DFT results

[SevenNet-l3i5 (machine-learned potential)] TiPtO4 (titanium platinum oxide) (space group P2/m): volume per atom = 11.0 Å³ per atom
[HSE06] Ti-Pt-Li compound TiPt3Li2 (space group Cmmm), at the lattice parameters of TiPt3Au2: DOS within ~0.2 eV of E_F = 0.341 states/eV per atom
[PBEsol] PtNi3Ge2 (platinum nickel germanide) (space group P4mm): volume per atom = 12.8 Å³ per atom
[HSE06] SrSbVO5 (space group P-1): length of lattice vector a = 5.882 Å, lattice parameter b = 7.090 Å, lattice constant c = 7.312 Å, crystal density = 4.351 g cm⁻³, mean nearest-neighbour distance = 1.875 Å, minimum first-shell distance around V = 1.656 Å
[PBEsol] Ir-Co-Zn-Ga compound IrCoZnGa (space group F-43m): elastic stiffness coefficient c44 = 112.8 GPa, Voigt-Reuss-Hill Poisson ratio ν_VRH = 0.327, longitudinal wave speed c_L in a polycrystal = 5.109 km s⁻¹, isotropic aggregate V_S = 2.589 km s⁻¹, Θ_D (elastic) = 371.4 K
[HSE06] BaNb2O6 (barium niobium oxide) (space group Pmma), (001) plane strained biaxially by +2.4%, remaining dimensions unchanged: calculated smallest valence-to-conduction band gap at the same k-point = 3.654 eV [measured: unstrained BaNb2O6 (C2221): band gap 3.77 eV (powder, diffuse reflectance)]
[PBEsol] CaCdAl4Ge2 (calcium cadmium aluminum germanide) (space group R-3m): DOS within ~0.2 eV of E_F = 0.220 states/eV per atom
[MEAM (force field)] Pd3Co (space group P63/mmc): volume per atom = 13.6 Å³ per atom